Calculated properties

## lead iron niobium oxide Pb2FeNbO6 (space group #123), (001) plane strained biaxially by +1.6%
SCAN results
net magnetic moment μ: 0.49 μB per atom

## MgZnO2 (space group Cm), +1.5% shear strain between [100] and [010]
PBE results
strain energy E_s: 0.373 meV atom⁻¹
shear component of the stress tensor: 0.648 GPa

## intermetallic La2Co3 (space group #64), (001) in-plane biaxial strain of +2%, no out-of-plane cell relaxation
MACE-MPA-0 (machine-learned potential) results
strain energy E_s: 6.981 meV atom⁻¹
mean biaxial stress (tension positive): 2.747 GPa

## ordered In0.75Al0.25N (space group #6), (100) plane strained biaxially by +1.5%
PBE+D3 results
orientationally averaged effective hole mass (harmonic average): 0.211 m₀

## SiO2 (space group #15), under uniaxial strain of -1.5% in the [010] direction
GLLB-SC results
computed bandgap energy: 10.00 eV
observed: unstrained SiO2 (phase not stated): band gap 9.0 eV (300 K)

## wurtzite CdSe (space group P63mc)
TPSS results
computed bandgap energy: 0.77 eV
observed: band gap 1.7 eV (bulk)

## tantalum oxide Ta2O5 (space group #8), under uniaxial strain of +3% in the [001] direction
PBE results
atomic volume: 13.4 Å3/atom
observed: unstrained Ta2O5 (Pmmm): volume 12.73 Å³/atom (diffraction)

## intermetallic Ti4PtAl7 (space group #47)
PET-OMat-S (machine-learned potential) results
wavenumber of the lowest-lying optical phonon at the Brillouin zone centre (negative if imaginary): 71.31 cm^-1

## lead titanium tin oxide Pb2TiSnO6 (space group #38), +2.25% [001]/[010] shear strain
PBE results
mean nearest-neighbour (NN) spacing: 2.048 Å
shortest Ti–neighbor distance in the first coordination shell: 1.774 Å
longest Ti bond length in the first coordination shell: 2.036 Å

## potassium copper antimonide K5CuSb2 (space group #166), (0001) plane strained biaxially by +2.4%
PBEsol results
remark: without LO-TO splitting
highest optical phonon frequency at Γ: 245 cm^-1

## Al2Ga4P5As (space group #8), (001) plane strained biaxially by -2%
GFN1-xTB (tight binding) results
strain energy E_s: 6.935 meV atom⁻¹
mean biaxial stress (tension positive): -2.606 GPa

## intermetallic Ni3Al4 (space group #12), under uniaxial strain of -1% in the [001] direction
PBE results
atomic volume: 14.5 Å3/atom

## Zn2As3I (space group #15), under uniaxial strain of +1.5% in the [010] direction
PET-OMat-S (machine-learned potential) results
atomic volume: 24.5 Å3/atom

## calcium copper aluminum antimonide CaCuAlSb2 (space group #156), (0001) in-plane biaxial strain of +1.5%, no out-of-plane cell relaxation
PBEsol results
near-Fermi-level density of states (DOS, window half-width ≈ 0.2 eV): 0.101 states/eV per atom
strain energy E_s: 4.793 meV atom⁻¹
mean biaxial stress (tension positive): 2.162 GPa

## ordered Hf0.6Zr0.4N (space group #166), (0001) plane strained biaxially by -1%
PET-MAD-S 1.6 (machine-learned potential) results
atomic volume: 11.7 Å3/atom

## Al2SnO5 (space group Pnma)
PBEsol results
atomic volume: 11.7 Å3/atom

## potassium tantalum niobium oxide K2TaNbO6 (space group #160), (0001) plane strained biaxially by +3%
RPBE results
computed minimum vertical band gap: 2.577 eV

## SnHfSrBaO6 (space group #131)
MACE-MPA-0 (machine-learned potential) results
remark: without LO-TO splitting
highest optical phonon frequency at Γ: 761 cm^-1

## lead ruthenium tantalum oxide Pb2RuTaO6 (space group #123)
MACE-MPA-0 (machine-learned potential) results
C44: 42.89 GPa

## silver bismuth oxide AgBiO2 (space group #194)
PBE results
average high-frequency dielectric constant: 6.478
mean long-wavelength refractive index: 2.545

## hafnium silicide HfSi (space group #194), pressurized to 4.5 GPa
PBE results
volume change: -3.768 %

## BaCd2Sb2 (space group P-3m1), on the lattice of BaCd2As2
revTPSS results
computed minimum vertical band gap: 0.572 eV

## intermetallic PdAgCuIn (space group #156)
PBEsol results
formation enthalpy: 0.00 eV/atom

## yttrium nickel boride Y3Ni13B2 (space group #191), pressurized to 3 GPa
r2SCAN results
near-Fermi-level density of states (DOS, window half-width ≈ 0.4 eV): 0.657 states/eV per atom
spin polarization around the Fermi energy: -26.34 %
largest atomic spin magnetic moment: 0.379 μB